compound; symmetry; system; method; result; measured
WC-type niobium nitride(11-20); -; 7.4 Å film; PBE; density of states within about 0.2 eV of the Fermi energy 0.564 states/eV per atom; -
Heusler CuAuZn2; Fm-3m; -; PBE; cell volume per atom 14.7 A^3/atom; volume 14.38 Å³/atom (diffraction)
Co5Fe2(1 0 0); C2/m; 11.8 Å film; r²SCAN; "density of states within about 0.2 eV of the Fermi energy 0.717 states/eV per atom; spin polarization around the Fermi energy -61.24 %; maximum spin magnetic moment on a single atom 3.161 μB"; -
rock salt lanthanum monoselenide; Fm-3m; neutral C interstitial (C_{i}), 32-atom cell; PBE; density of states within about 0.4 eV of the Fermi energy 0.502 states/eV per atom; -
Sn2MgGeO4; Pm; -; rVV10; harmonic average of the effective mass of holes over crystal directions 1.161 m_0; -
sodium carbide (NaC); Immm; -; r²SCAN; theoretical energy band gap 3.79 eV; -
WSnS4; Imma; -; PET-OMAD-S (machine-learned potential); ΔEf -0.47 eV atom⁻¹; -
ZnMg2O3(0 1 0); Immm; 8.6 Å film; HSE06; theoretical smallest valence-to-conduction band gap at the same k-point 3.937 eV; -